{"compound": "vacancy-ordered double perovskite Rb2SnCl6", "method": "AM05", "computed energy gap [eV]": 2.33, "experimental value": "optical gap = 4.42 eV (powder, diffuse reflectance)"}
{"compound": "BaSrGeS4", "space_group": "P21/m", "system": "under uniaxial strain of -0.8% in the [100] direction", "method": "PBEsol", "computed energy gap [eV]": 2.31}
{"compound": "NbCo6Ni5", "space_group": "Cmmm", "method": "HISS", "remark": "doubtful: the cell isn't fully relaxed", "computed energy gap [eV]": 0.00}
{"compound": "GeSnO4", "space_group": "C2", "method": "HSE06@PBE", "computed energy gap [eV]": 4.36}
{"compound": "Hf2Ti2MoIr3", "space_group": "I-4m2", "method": "vdW-DF-cx", "computed energy gap [eV]": 0.00}
{"compound": "InAlSe2", "space_group": "I-42d", "method": "mBJ+SOC", "computed energy gap [eV]": 1.84}
{"compound": "UFeS3", "space_group": "Cmcm", "system": "under uniaxial strain of +1.6% in the [001] direction", "method": "LDA", "computed energy gap [eV]": 0.00}
{"compound": "Sr4Zr3O10", "space_group": "I4/mmm", "method": "LDA", "computed energy gap [eV]": 3.08}
{"compound": "ScMnSe3", "space_group": "Pnma", "method": "HSE06", "computed energy gap [eV]": 0.00}
{"compound": "TaNb2MoC4", "space_group": "P1", "system": "ordered Cm structure", "method": "HSE06", "computed energy gap [eV]": 0.00}
{"compound": "Li5HCl4", "space_group": "I4/mmm", "method": "GW (G₀W₀@r2SCAN)", "computed energy gap [eV]": 7.38}
{"compound": "In2GaAlN4", "space_group": "Imm2", "system": "biaxially strained by +2% in the (001) plane, cell otherwise fixed", "method": "mTASK", "computed energy gap [eV]": 1.12}
{"compound": "ferroelectric orthorhombic HfO2", "system": "under +3.38% shear between [010] and [001]", "method": "r²SCAN", "computed energy gap [eV]": 4.91, "experimental value": "unstrained HfO2 (monoclinic, P21/c): band gap = 5.8 eV"}
{"compound": "YAgPb", "space_group": "P63/mmc", "method": "HSE12s+SOC", "computed energy gap [eV]": 0.00}
{"compound": "C2H12B2N2", "space_group": "P21/c", "method": "DD-PBE0", "computed energy gap [eV]": 9.51}
{"compound": "PbAl2ZrO6", "space_group": "R32", "method": "r2SCAN+rVV10", "computed energy gap [eV]": 2.40}
{"compound": "DyCuPb", "space_group": "F-43m", "method": "r²SCAN", "computed energy gap [eV]": 0.00}
{"compound": "La3Pt3InGaSn", "space_group": "Pm", "system": "-4.5% equibiaxial strain in (100)", "method": "HSE06", "computed energy gap [eV]": 0.00}
{"compound": "Sr2MoO5", "space_group": "C2", "system": "lattice fixed to that of Ca2MoO5", "method": "PBEsol", "computed energy gap [eV]": 2.80}
{"compound": "In3Al2Sb3As2", "space_group": "Cm", "method": "PBE0", "computed energy gap [eV]": 1.38}
{"compound": "NbMoW5", "space_group": "Cm", "method": "TPSS", "computed energy gap [eV]": 0.00}
{"compound": "Rb2KAg3Sb2", "space_group": "R-3m", "method": "B3LYP", "computed energy gap [eV]": 2.26}
{"compound": "Al6SbAs5", "space_group": "R3", "method": "LC-ωPBE", "computed energy gap [eV]": 6.43}
{"compound": "Nb6GaGe", "space_group": "Pm-3", "method": "N12", "computed energy gap [eV]": 0.00}
{"compound": "BaSrCd2", "space_group": "R3m", "method": "HSE06", "computed energy gap [eV]": 0.00}
{"compound": "AgAu2Sn", "space_group": "Cmc21", "method": "HISS+SOC", "computed energy gap [eV]": 0.00}
{"compound": "PbTl2Se2O8", "space_group": "R-3m", "method": "DD-r2SCANH", "computed energy gap [eV]": 6.25}
{"compound": "Ru4CoPtAl6", "space_group": "P4/mmm", "system": "-1% equibiaxial strain in (001)", "method": "SCAN", "computed energy gap [eV]": 0.00}
{"compound": "Cd3Hg3S2Se4", "space_group": "P3m1", "method": "M11", "computed energy gap [eV]": 4.81}
{"compound": "PbTi3O7", "space_group": "P21/m", "system": "uniaxial ε_[100] = -3%, ε_⊥ = 0", "method": "HSEsol", "computed energy gap [eV]": 3.19}
{"compound": "Tl3AsSe3", "space_group": "R3m", "method": "HSE06@PBE", "computed energy gap [eV]": 0.74, "experimental value": "band gap = 1.3 eV"}
{"compound": "Ga4Al3P2As5", "space_group": "Imm2", "system": "at p = 1 GPa", "method": "PBEsol", "computed energy gap [eV]": 1.23}